Computed values

DFT (r2SCAN) gives Ga substituting for Si (site 5 of 5) in SnGeSi14 [P-42m] (1 in 28) a calculated widest gap near the Fermi level of 0.401 eV and a calculated gap between filled and empty levels of 0.000 eV. HSE03 predicts that V_O[0] (next to 2 Hf) in TiHfPb2O6 [P4mm, tetragonal] (30-atom host supercell) has a calculated widest gap near the Fermi level of 1.489 eV and a calculated gap between filled and empty levels of 1.401 eV. vdW-DF-cx gives V_Y[0] in AlScY2O6 [R-3, rhombohedral] (40-atom host supercell) a calculated widest gap near the Fermi level of 4.369 eV and a calculated gap between filled and empty levels of 0.000 eV. As measured, LiInO2 (I41/amd) has an optical gap of 4.0 eV (from a Tauc plot, at an unstated temperature, by diffuse reflectance, on a powder). DFT (PBEsol) predicts that Li_In[0] in tetragonal lithium indate (+1.2% biaxial strain in the (001) plane, 32-atom supercell) has a calculated widest gap near the Fermi level of 2.029 eV and a calculated gap between filled and empty levels of 0.000 eV. HSE06@PBE predicts that Al5BN6 [R3, rhombohedral] has a calculated widest gap near the Fermi level of 5.872 eV and a calculated gap between filled and empty levels of 5.872 eV. revTPSS predicts that Si_Hf in hafnium zirconate [P-4m2, tetragonal] (1/4 substitution) has a calculated widest gap near the Fermi level of 3.815 eV and a calculated gap between filled and empty levels of 3.815 eV. In the lab, undoped Ga0.5In0.5P (CuPt-ordered, R3m) shows a band gap of 1.85 eV (298 K, ordered alloy, smallest gap observed). DFT (PBE) predicts that Li_i[0] in CuPt-ordered GaInP2 [R3m, rhombohedral] (28-atom host supercell) has a calculated widest gap near the Fermi level of 0.605 eV and a calculated gap between filled and empty levels of 0.000 eV. BLYP gives a neutral N vacancy (site 3 of 4) in YSc5N6 [P2/m] (24-atom cell) a calculated widest gap near the Fermi level of 0.497 eV and a calculated gap between filled and empty levels of 0.000 eV. Measurements on undoped SnS2 (P-3m1) find a band gap of 2.31 eV. PBE+D3(BJ) predicts that N_S in 2H-stannic sulfide [P-3m1, trigonal] ((0001)-oriented, in-plane biaxial strain of +1.6%, 1 of 18 sites doped) has a calculated widest gap near the Fermi level of 0.623 eV and a calculated gap between filled and empty levels of 0.180 eV. HSE06@PBE gives V_S[0] in Rb4GeS4 [P-43m, cubic] (36-atom host supercell) a calculated widest gap near the Fermi level of 2.320 eV and a calculated gap between filled and empty levels of 2.320 eV. PBEsol0 gives Zn_Mg[0] (site 2 of 2) in ZnMg4O5 [R-3m, rhombohedral] (40-atom host supercell) a calculated widest gap near the Fermi level of 5.882 eV and a calculated gap between filled and empty levels of 5.882 eV. RPBE gives Ba3SrH6N2Se12 [P-6] a calculated widest gap near the Fermi level of 0.903 eV and a calculated gap between filled and empty levels of 0.255 eV.